Computed values

At the r2SCAN+rVV10 level, the Ta-Mo compound TaMo3 (Fm-3m, cubic) shows a V/N of 16.1 Å³/atom.
At the PBEsol level, the niobium titanium nitride NbTiN2 (Pmc2_1, orthorhombic) shows a lowest zone-center optical phonon frequency (negative if imaginary) of 201.7 1/cm, an electron-phonon coupling parameter of 0.430 and an electron mean free path at 300 K of 3.745 nm.
According to vdW-DF3-opt1, SiSSe (C2/m, monoclinic) (-4.5% biaxial strain in (001), no Poisson relaxation) (remark: doubtful: it relaxed to a cell whose proportions differ from the given one's by over 8%) has a strain energy of 28.11 meV/atom and a mean in-plane stress σ_∥ (positive = tensile) of -4.321 GPa.
At the LDA level, the cadmium gallium tin arsenide CdGa2SnAs4 (I-42m, tetragonal) shows a lowest zone-center optical phonon frequency (negative if imaginary) of 58.24 1/cm.
According to HSE06, chalcopyrite ZnSnAs2 (+1% biaxial strain in (001), no Poisson relaxation) has a computed energy band gap of 0.53 eV. Experiment gives unstrained ZnSnAs2 (I-42d) a band gap of 0.75 eV.
At the PBEsol level, Al4PAs2Sb (R3m, rhombohedral) (+3% [0001] uniaxial strain, lateral dimensions fixed) shows a strain energy of 8.683 meV/atom and a uniaxial stress (+ tensile, − compressive) of 3.890 GPa.
According to PBEsol, YAuOSe (P4/nmm, tetragonal) has a directional harmonic mean hole mass ⟨1/m_h*⟩⁻¹ of 0.284 m_e.
According to SevenNet-l3i5+D3(BJ) (machine-learned potential), MgThI2Br4 (C2/m, monoclinic) has a heat of formation of -1.70 eV atom⁻¹.
According to MACE-MPA-0 (machine-learned potential), the titanium copper silicide Ti3Cu4Si2 (P-62m, hexagonal) has a compression modulus of 140 GPa.
According to PBEsol+D3, 4H-SiC ((11-20)-plane biaxial strain: -1.5%) has a computed E_g (direct) of 3.252 eV. When unstrained SiC (3C, F-43m) is measured, the smallest direct gap is 6.0 eV (298 K).
At the MACE-MPA-0 (machine-learned potential) level, ordered Mg0.5Zn0.5O (Pmn2_1, orthorhombic) ((001)-plane biaxial strain: +1.6%) shows a V/N of 12.9 Å³/atom.
According to TM, layered hexagonal MgMoN2 has a V/N of 9.6 Å³/atom. When it is measured, the volume is 9.68 Å³/atom (298 K, diffraction).
According to r2SCAN, the Zn-Al compound Zn3Al (R-3m, rhombohedral) (remark: doubtful) has a density of electronic states g(E) within roughly 0.2 eV on either side of the Fermi level of 0.248 states/eV per atom and a mean Fermi velocity ⟨v_F⟩ of 12.01 10⁵ m/s.
According to LDA, Cd3Zn3S2Se4 (P3m1, trigonal) has a heat of formation of -0.63 eV atom⁻¹.
According to r2SCAN, Hg2Mg2S3Se (Pmm2) (on the lattice of Cd2Mg2S3Se) has a computed E_g (direct) of 1.270 eV.
According to r2SCAN, YAlSbAsO8 (I-4m2) has a heat of formation of -2.15 eV atom⁻¹.
According to HSE06, Sn2AlTaO6 (R-3) has a Debye temperature from elastic constants of 491.7 K.
According to SCAN, the Mn-Pt compound MnPt2 (Immm, orthorhombic) (remark: not the ground state; doubtful: it includes the strain energy of another functional's geometry) has a heat of formation of -0.47 eV atom⁻¹.
According to LDA, the Ta-Pd compound Ta5Pd2 (I4/mmm, tetragonal) ((001)-plane biaxial strain: +2.4%) has a density of electronic states g(E) within roughly 0.2 eV on either side of the Fermi level of 0.902 states/eV per atom.
At the LDA level, Cu2MnSiSe4 (I-42m, tetragonal) shows a lowest zone-center optical phonon frequency (negative if imaginary) of 54.48 1/cm.
At the r2SCAN level, ordered Hf0.5Ti0.5N (Pmma, orthorhombic) shows an electron-phonon coupling parameter of 0.514 and an electron mean free path at 300 K of 5.462 nm.
According to HSE06, the Ba-Rh-Ni-Ga compound BaRhNiGa2 (I-4m2, tetragonal) has a V/N of 20.7 Å³/atom.
According to BEEF-vdW, the hafnium vanadium carbide Hf2V2C3 (I4/mmm, tetragonal) (remark: doubtful: it includes the strain energy of another functional's geometry) has a heat of formation of -0.53 eV atom⁻¹.
At the HSE06 level, the zirconium vanadium nitride Zr2VN3 (Amm2, orthorhombic) (same cell size and shape as Nb2VN3) shows a computed energy band gap of 0.00 eV.
According to BEEF-vdW, the rubidium aluminum fluoride Rb2AlF6 (P-3m1, trigonal) has a density of electronic states g(E) within roughly 0.2 eV on either side of the Fermi level of 1.704 states/eV per atom.
According to r2SCAN, the Ta-Ru-Ni-Cu compound TaRuNiCu (Pmmm, orthorhombic) has a density of 12.74 g cm⁻³, a ⟨d_NN⟩ of 2.580 Å, a lattice constant a of 3.501 Å, a unit-cell parameter b of 3.790 Å, a c of 3.972 Å and an average of the 12 shortest interatomic distances from the Ni site of 2.657 Å.
At the HSE06 level, the Hf-Pd-Zn compound HfPd3Zn2 (P4/mmm, tetragonal) shows a density of electronic states g(E) within roughly 0.4 eV on either side of the Fermi level of 0.322 states/eV per atom.
At the HSE12 level, the copper chromium selenide CuCrSe2 (R3m, rhombohedral) shows a computed energy band gap of 0.90 eV.
At the PBEsol level, 2H-BaNiO3 (P63/mmc) (+1% biaxial strain in the (0001) plane) shows a computed E_g (direct) of 1.179 eV.
According to PBEsol, CaNiGe (P4/nmm) has a computed energy band gap of 0.00 eV.
According to PBEsol, BeO (Fm-3m) has a V/N of 5.9 Å³/atom. As measured, BeO (P63mc) has a volume of 6.90 Å³/atom (diffraction).
According to r2SCAN+SOC, the Hf-Pd compound HfPd2 (Fmmm, orthorhombic) has a computed energy band gap of 0.00 eV.